Simulation summary

According to AM05, Mn5Ge3 (space group #193) (in the unit cell of Mn5Si3) has a net magnetization of 1.48 μB per atom. In the lab, Mn5Ge3 (P63/mcm) shows a net moment of 1.62 μB/atom (on a bulk sample).